Compound & Symmetry & Case & observed & Theory & Result \\
\hline
bismuth tellurochloride (BiTeCl) & P6$_{3}$mc, hexagonal & +1.6% equibiaxial strain in (0001) & BiTeCl (P63mc): band gap = 0.77 eV (an absorption edge that doping may raise slightly, at 5 K, by infrared transmission, on thin flakes) & GW (G₀W₀@LDA) & calculated band gap 1.6 eV \\
disilicon dinitride oxide (Si$_{2}$N$_{2}$O) & Cmc2$_{1}$, orthorhombic & - & - & PBE & longest distance from O to its first shell of neighbours 1.639 Å \\